Simulation summary

MnIrO4 (P21/c, #14) by r2SCAN+U → shortest Mn–O distance 1.90 Å, shortest Ir–O distance 1.93 Å
MgCuAgGa (F-43m) by DFT (r2SCAN) → average atomic basin volume of magnesium from Bader analysis 5.6 Å3, average atomic basin volume of copper from Bader analysis 17.4 Å3, average atomic basin volume of silver from Bader analysis 21.4 Å3, average atomic basin volume of gallium from Bader analysis 17.3 Å3
NdN (neodymium nitride) (Fm-3m, #225) by DFT (r2SCAN) → elastic shear modulus 103 GPa, modulus of elasticity in tension 250 GPa, negative ratio of transverse to axial strain 0.22, crystal density 7.67 g/cm3, hydrostatic bulk modulus 147 GPa, universal anisotropy factor AU 0.01; vs lab value: density 7.69 g/cm³, bulk modulus 146 GPa (high-pressure powder X-ray diffraction)
Mo2SbS2 (P21/m, #11) by DFT (r2SCAN) → DOS at the Fermi level 0.36 per eV per atom
V2MoSiO6 (P1, #1) by r2SCAN+U → effective density of states for holes at T = 300 K 1.3e+20 per cm³, separation of the two highest valence bands in the VBM spin channel 0.11 eV, separation of the valence-band edges of the two spin channels 1.48 eV
La11Ni4Si6 (C2/m, #12) by DFT (r2SCAN) → shortest Ni–Si distance 2.44 Å, shortest La–Ni distance 2.82 Å, shortest La–Si distance 3.09 Å
Mn5Ga2Al (I4/mmm, #139) by DFT (r2SCAN) → orbital-resolved DOS at EF for Mn 3d (eV⁻¹ per Mn atom) 0.54, orbital-resolved DOS at EF for Ga 4s (eV⁻¹ per Ga atom) 0.010, orbital-resolved DOS at EF for Ga 4p (eV⁻¹ per Ga atom) 0.20, orbital-resolved DOS at EF for Al 3p (eV⁻¹ per Al atom) 0.38
Pt4Ag7 (Cm) by DFT (r2SCAN) → platinum 5d occupation number per atom 9.2, Pt 5d-band center vs. EF (occupied states) -2.54 eV, silver 4d occupation number per atom 9.8, Ag 4d-band center vs. EF (occupied states) -4.53 eV
FePt6Ag (P4/mmm) by DFT (r2SCAN) → shortest Fe–Pt distance 2.72 Å, shortest Pt–Pt bond length 2.72 Å, shortest Pt–Ag distance 2.78 Å
C8H12Cl4N4S2Zn (P-1, #2) by r2SCAN+rVV10 → formation energy -0.34 eV per atom
V6CrGa (Amm2, #38) by DFT (r2SCAN) → vanadium 3d occupation number per atom 4.0, V 3d-band center vs. EF (occupied states) -1.46 eV, chromium 3d occupation number per atom 5.2, Cr 3d-band center vs. EF (occupied states) -1.61 eV, gallium 4s occupation number per atom 1.2, Ga 4s-band center vs. EF (occupied states) -7.35 eV
antiperovskite La3AlN (Pm-3m, #221) by r2SCAN+rVV10 → average atomic basin volume of lanthanum from Bader analysis 25.2 Å3, average atomic basin volume of aluminum from Bader analysis 41.1 Å3, average atomic basin volume of nitrogen from Bader analysis 14.6 Å3
pašavaite (Pd3Pb2Te2) by DFT (r2SCAN) → worst-axis ρ0λ 51.9 ×10⁻¹⁶ Ω m²
TiRuPtZn (F-43m) by DFT (r2SCAN) → formation energy -0.75 eV per atom
La2Au4GaGe3 (P-4m2, #115) by DFT (r2SCAN) → DOS at the Fermi level 0.37 per eV per atom
NaTeF5 (sodium pentafluorotellurate(IV)) (Pnma, #62) by DFT (r2SCAN) → energy separation ΔE to the next valence band 0.00 eV
SrNiRhSn2 (P4/nmm, #129) by DFT (r2SCAN) → Vzz at the Sr nucleus -0.25 ×10²¹ V/m², Sr-site field-gradient asymmetry parameter 0.00, Sr quadrupolar coupling magnitude 1.84 MHz, highest-frequency Sr NQR line 0.306 MHz, Vzz at the Ni nucleus -2.71 ×10²¹ V/m², Ni-site field-gradient asymmetry parameter 0.00
SrMg2(PO4)2 (P-3, #147) by hybrid DFT (HSE06) → computed E_gap 6.69 eV
Sc6MnGa2 (P-62m) by DFT (r2SCAN) → Js 0.020 T, spin polarization of the density of states at the Fermi level -62 %
Ba3V2O7 (I4/mmm) by r2SCAN+U → Pugh's ratio B/G 1.92, longitudinal speed of sound 5.65 km/s, vt 3.13 km/s, mean acoustic wave velocity 3.49 km/s, Debye temperature TD 431 K, minimum lattice thermal conductivity 1.1 W/m-K
TlBe2MoF8 (R-3) by hybrid DFT (HSE06) → computed min. direct gap 4.96 eV
SrCaAuSi3 (Fmmm, #69) by DFT (r2SCAN) → plasma frequency 1.94 eV, RMS Fermi velocity 5.34 ×10⁵ m/s, λ × ρ0 71.6 ×10⁻¹⁶ Ω m², minimum plasma frequency 1.50 eV, maximum plasma frequency 2.14 eV, electrical resistivity times electron mean free path (ρ·λ) for transport along the best axis 57.7 ×10⁻¹⁶ Ω m²
EuGe3 (P63/mmc, #194) by DFT (r2SCAN) → orbital-resolved DOS at EF for Eu 5d (eV⁻¹ per Eu atom) 0.28, orbital-resolved DOS at EF for Eu 4f (eV⁻¹ per Eu atom) 0.43, orbital-resolved DOS at EF for Ge 4s (eV⁻¹ per Ge atom) 0.058, orbital-resolved DOS at EF for Ge 4p (eV⁻¹ per Ge atom) 0.28
Mn3CrS6 (R-3, #148) by DFT (r2SCAN) → shortest Mn–S distance 2.40 Å, shortest Cr–S distance 2.43 Å
CrMn2Co3 (Cmmm, #65) by DFT (r2SCAN) → DOS at the Fermi level 0.54 per eV per atom
Sn3(PO4)F3 (R3, #146) by DFT (r2SCAN) → shortest P–O distance 1.54 Å, shortest Sn–F distance 2.08 Å
La5Cu (P4/mmm, #123) by DFT (r2SCAN) → plasma frequency 3.05 eV, RMS Fermi velocity 3.05 ×10⁵ m/s, λ × ρ0 17.4 ×10⁻¹⁶ Ω m², minimum plasma frequency 1.99 eV, maximum plasma frequency 3.45 eV, electrical resistivity times electron mean free path (ρ·λ) for transport along the best axis 13.7 ×10⁻¹⁶ Ω m²
LaYAuSi3 (Fmmm, #69) by DFT (r2SCAN) → bare conduction-electron plasma energy Ep 2.82 eV, lowest bare plasma energy over all polarisations 2.51 eV, lowest plasmon energy 14.50 eV, solar energy absorption of an opaque layer 49 %, daylight transmittance of a 10 nm film 25 %, spectral width of the indefinite-permittivity range 0.00 eV
rutile manganese(II) fluoride by r2SCAN+U → CBM effective mass 0.53 m_e
Y4Ga2Te (I-42d) by DFT (r2SCAN) → reflectance at a wavelength of 450 nm 39 %, reflectance at a wavelength of 550 nm 40 %, reflectance at a wavelength of 633 nm 43 %, reflectance at a wavelength of 650 nm 45 %
Sr4In3Sn (Pmm2, #25) by DFT (r2SCAN) → elastic stiffness C44 14.8 GPa, elastic stiffness C55 25.5 GPa, elastic stiffness C66 30.0 GPa
Ba2CaV2O8 (R-3m, #166) by DFT (r2SCAN) → CBM effective mass 2.40 m_e